First-principles data

ZrTiO4 (Cmmm) by PBE -> lattice constant a 6.708 Å, lattice constant b 6.779 Å, lattice constant c 3.133 Å, density 4.734 g/cm³, mean distance to the nearest neighbour 2.006 Å, shortest distance from O to its first shell of neighbours 1.977 Å; vs expt.: ZrTiO4 (orthorhombic, Pbcn): density = 5.15 g/cm³ (theoretical density from unit cell)
ordered Mg0.5Cd0.5Te (No. 156), +3% strain along the [11-20] axis, no transverse cell relaxation by LDA -> calculated band gap 1.13 eV
Al2NP (R3m), +0.5% uniaxial strain along [11-20] by PBE+D3 (remark: without LO-TO splitting) -> highest zone-center phonon 639 cm⁻¹
rhombohedral Al4C3, +3% isotropic strain within the (0001) plane by SCAN -> volume 12.0 Å³ per atom; vs expt.: unstrained Al4C3 (R-3m): volume = 11.42 Å³/atom (diffraction)
KGaSe2 (No. 122) by PET-OMat-S (machine-learned potential) -> volume 30.4 Å³ per atom
TiRu2Al (No. 225), at the lattice parameters of TiNi2Al by LDA -> density of states within about 0.2 eV of the Fermi level 0.768 states/eV per atom, mean Fermi velocity 3.807 10⁵ m/s
ordered SnS0.75Se1.25 (No. 8) by rev-vdW-DF2 -> formation energy -0.39 eV per atom
Al2Cu (No. 164) by PET-OMat-S (machine-learned potential) (remark: without LO-TO splitting) -> highest zone-center phonon 342 cm⁻¹
MnFePtNi5 (No. 47) by LDA (remark: doubtful: it includes the strain energy of another functional's geometry) -> formation energy -0.08 eV per atom
HfTi2MoSi8 (Pm) by PET-OMAD-S (machine-learned potential) -> volume 14.3 Å³ per atom
sphalerite ZnTe by Stillinger-Weber (force field) -> volume 28.4 Å³ per atom; vs expt.: volume = 28.08 Å³/atom (diffraction)
In3PAs2 (No. 44) by PBE -> formation energy -0.24 eV per atom
LuLa4Sc3Si4 (No. 12), uniaxially strained by -1% along [001] by PBEsol -> lattice constant a 6.105 Å, lattice constant b 15.99 Å, lattice constant c 6.038 Å, density 5.511 g/cm³, mean distance to the nearest neighbour 2.957 Å, shortest distance from Sc to its first shell of neighbours 2.857 Å
fluorite-type NiSi2, pressurized to 4 GPa by PBE -> density of states within about 0.2 eV of the Fermi level 0.297 states/eV per atom, mean Fermi velocity 6.660 10⁵ m/s, Drude plasma energy (mean over directions) 5.590 eV, resistivity times mean free path, ρλ (mean over directions) 12.69 10⁻¹⁶ Ω m²; vs expt.: NiSi2 (Fm-3m) at ambient pressure: plasma energy = 4.6 eV
Si2GeN4 (No. 11), uniaxially strained by +1% along [100] by HSE06@PBE -> calculated smallest direct gap 5.532 eV
ZnTaN2 (No. 187) by PET-OMat-S (machine-learned potential) -> lowest optical phonon at the zone centre (negative if imaginary) 52.61 cm⁻¹
Ba2RuSnO6 (No. 123) by MACE-MPA-0 (machine-learned potential) -> elastic constant C44 75.92 GPa, Poisson's ratio (Hill average) 0.280, longitudinal speed of sound in a polycrystal 5.783 km/s, transverse speed of sound in a polycrystal 3.198 km/s, elastic Debye temperature 438.6 K
SrSc2SnO6 (No. 155) by PW91 (remark: doubtful: it includes the strain energy of another functional's geometry) -> formation energy -2.81 eV per atom
Zr3Ga2 (P4/mbm), +1.5% biaxial strain in the (001) plane by PBEsol -> strain normal to the (001) plane -2.423 %
CuBiAsCl (No. 160) by PBE+D3(BJ) -> hole mass (harmonic mean over directions) 0.736 m_e
Ga2Te3 (Cc) by GLLB-SC -> hole mass (harmonic mean over directions) 0.250 m_e; vs expt.: Ga2Te3 (α, cubic, F-43m): hole mass = 0.23 m_e
Pb5C4Ge (No. 160), pressurized to 2 GPa by PW91 -> density of states within about 0.2 eV of the Fermi level 0.189 states/eV per atom
CuAlTi2O6 (No. 146), uniaxially strained by -1% along [1-100] by HSE06 -> calculated band gap 2.17 eV
Fe2MnPd3Ni2 (No. 38) by PET-OMat-S (machine-learned potential) (remark: not the ground state) -> volume 13.4 Å³ per atom